Calculated properties

| Formula | Symmetry | Case | Method | Remark | Result | experiment |
|---|---|---|---|---|---|---|
| barium copper oxide BaCu3O4 | Cmmm | uniaxial strain ε = +3% along [001] | BEEF-vdW | - | volume 16.2 Å^3/atom | unstrained BaCu3O4 (Cmmm): volume = 14.97 Å³/atom (diffraction) |
| Cs6OTe2 | Fm-3m | - | DFT-HSE06 | - | volume 43.8 Å^3/atom | - |
| scandium aluminum oxide Sc3AlO | Pm-3m | - | MACE-MPA-0 (machine-learned potential) | - | formation enthalpy -1.52 eV per atom | - |
| tin silicide SnSi2 | P3m1 | +1.2% biaxial strain parallel to (0001) | DFT-HSE06 | - | theoretical lowest direct bandgap 0.594 eV | - |
| Ti2PdPtZn2In2 | P-4m2 | - | DFT-HSE06 | - | formation enthalpy -0.47 eV per atom | - |
| K2ZnGeCl6 | R3 | +3% biaxial strain in the (10-10) plane | DFT-HSE06 | - | cell parameter along the c axis 22.98 angstrom; mass per unit volume 2.027 g/cc; mean nearest-neighbour distance 2.461 angstrom; shortest bond length from Zn to its first coordination sphere 2.192 angstrom; largest Zn–ligand distance in the first coordination shell 2.195 angstrom; strain perpendicular to the (10-10) plane -2.921 % | - |
| In2Al2AsSb3 | P3m1 | - | DFT-PBEsol | without LO-TO splitting | highest optical phonon frequency at Γ 341 cm-1 | - |
| cesium potassium sodium carbide CsKNa2C4 | Pmm2 | - | DFT (LDA) | doubtful: it includes the strain energy of another functional's geometry | formation enthalpy 0.33 eV per atom | - |
| beryllium zinc sulfide BeZn4S5 | I-4m2 | +1.2% biaxial strain parallel to (001) | DFT-r2SCAN | without LO-TO splitting | highest optical phonon frequency at Γ 552 cm-1 | - |
| PbGe2S2Se | Cmc21 | - | DFT-PBEsol | - | volume 24.3 Å^3/atom | - |
| HfZrN2O | I4mm | at 12 GPa | DFT-r2SCAN | - | a-axis length 3.896 angstrom; cell parameter along the c axis 10.82 angstrom; mass per unit volume 6.345 g/cc; mean nearest-neighbour distance 1.986 angstrom; shortest bond length from O to its first coordination sphere 1.909 angstrom; largest O–ligand distance in the first coordination shell 1.926 angstrom | - |
| FeCdSn2SbAs3 | Cm | - | DFT-r2SCAN | not the ground state | volume 28.1 Å^3/atom | - |